{"formula": "monoclinic Ge4 S1 Se3", "sg": "Pm, no. 6", "case": "-1.6% biaxial strain in the (001) plane", "xc": "HSE06@PBE", "calculated bandgap [eV]": 0.95, "experimental value": "GeS0.25Se0.75 (alloy, Pnma): band gap 1.27 eV (nanostructure, diffuse reflectance)"}
{"formula": "trigonal As1 Be2 I1", "sg": "P3m1, no. 156", "xc": "hybrid DFT (HSE06)", "calculated bandgap [eV]": 1.99}